Simulation summary

Task: estimate the PBEsol result for monoclinic Pt5Li intermetallic in C2/m.
Answer: energy of formation -0.24 eV/atom

Task: estimate the r²SCAN+rVV10 result for trigonal tungsten tin molybdenum sulfide (W2SnMoS8) in P3m1.
Answer: energy of formation -0.75 eV/atom

Q: What does mBEEF give for orthorhombic Cu2CdSiS2Se2 in Fmm2?
A: The energy of formation is -0.49 eV/atom.

Task: estimate the SevenNet-l3i5 (machine-learned potential) result for MnPtNi4 in Cmmm.
Answer: energy of formation -0.13 eV/atom

Task: estimate the MS1 result for trigonal magnesium beryllium zinc selenide (MgBeZn2Se4) in P3m1.
Answer: energy of formation -0.85 eV/atom

Task: estimate the LDA result for Cu2AlGa3O8 in R-3m (remark: doubtful: it includes the strain energy of another functional's geometry).
Answer: energy of formation -1.92 eV/atom

Task: estimate the r2SCAN result for trigonal palladium cobalt indium antimonide (PdCo2InSb) in P3m1.
Answer: energy of formation 0.04 eV/atom

Q: What does PET-OMAD-S (machine-learned potential) give for rhombohedral GaAl7N4As4 in R3m?
A: The energy of formation is -0.50 eV/atom.

Task: estimate the r2SCAN result for cubic nickel silver telluride (NiAgTe) in F-43m.
Answer: energy of formation -0.02 eV/atom

Task: estimate the TM result for rhombohedral tungsten rhenium telluride (WReTe4) in R3m (remark: doubtful: it includes the strain energy of another functional's geometry).
Answer: energy of formation 0.02 eV/atom

Q: What does PBEsol give for tetragonal CaPdAuAg intermetallic in I-4m2?
A: The energy of formation is -0.46 eV/atom.

Q: What does r2SCAN give for CaMg2Te3 in Immm?
A: The energy of formation is -1.27 eV/atom.

Q: What does LDA give for tetragonal MgCu2GeTe4 in I-42m?
A: The energy of formation is -0.23 eV/atom.

Q: What does LDA give for tetragonal Li2BaGeO4 in I-42m (remark: doubtful: it includes the strain energy of another functional's geometry)?
A: The energy of formation is -2.47 eV/atom.

Q: What does PBEsol give for C15 NdIr2?
A: The energy of formation is -0.72 eV/atom.
As measured, it has a formation enthalpy of -202.8 kJ/mol (powder, direct synthesis calorimetry).

Task: estimate the r²SCAN+SOC result for MgAgSn in P63/mmc.
Answer: energy of formation -0.03 eV/atom

Task: estimate the HSE06 result for orthorhombic RhPtAl2 intermetallic in Cmmm (remark: doubtful: it includes the strain energy of another functional's geometry).
Answer: energy of formation -1.22 eV/atom

Task: estimate the PBEsol result for HfCu5Al in P4/mmm.
Answer: energy of formation 0.09 eV/atom

Task: estimate the r2SCAN result for monoclinic PbHgSeTe in Cm.
Answer: energy of formation -0.33 eV/atom

Q: What does mBEEF give for tetragonal LaAg4 intermetallic in I4/mmm?
A: The energy of formation is -0.24 eV/atom.

Task: estimate the HSE06 result for Ca3Ta2O8 in R-3m.
Answer: energy of formation -3.01 eV/atom

Q: What does PBEsol give for Ti3InC2 in P63/mmc?
A: The energy of formation is -0.85 eV/atom.

Q: What does PBEsol give for tetragonal ScTiPd4Al2 intermetallic in P4/mmm?
A: The energy of formation is -0.88 eV/atom.

Q: What does PET-OMat-S (machine-learned potential) give for tetragonal NbGeAs in I4mm?
A: The energy of formation is -0.37 eV/atom.

Q: What does HSE06 give for La3Y3Zn3AlIn2 in Imm2?
A: The energy of formation is -0.47 eV/atom.

Task: estimate the MS2 result for tetragonal CaCuGeSi2 in I4mm.
Answer: energy of formation -0.15 eV/atom

Task: estimate the PBEsol result for monoclinic ordered HgS0.25Se0.75 in Pm.
Answer: energy of formation -0.20 eV/atom

Q: What does PET-MAD-S 1.6 (machine-learned potential) give for PdAl5 in I4/mcm?
A: The energy of formation is -0.33 eV/atom.

Q: What does PET-MAD-S 1.6 (machine-learned potential) give for AlB2-type ZrB2 in P6/mmm?
A: The energy of formation is -1.07 eV/atom.
Experimentally, ZrB2 (P6/mmm) has a formation enthalpy of -322.59 kJ/mol (298 K).

Task: estimate the r2SCAN result for trigonal zirconium tantalum tin telluride (ZrTaSnTe6) in P3m1 (remark: doubtful: it includes the strain energy of another functional's geometry).
Answer: energy of formation -0.49 eV/atom

Task: estimate the LDA result for monoclinic B2AsP in Cm.
Answer: energy of formation -0.22 eV/atom

Task: estimate the vdW-DF2 result for rhombohedral SrLaPSe in R3m.
Answer: energy of formation -1.97 eV/atom